Simulation summary

Formula	Functional	Volume [Å³/atom]	measured
cubic perovskite TiCaO3	GGA-PBE	11.7	TiCaO3 (Pnma): volume = 11.18 Å³/atom (diffraction)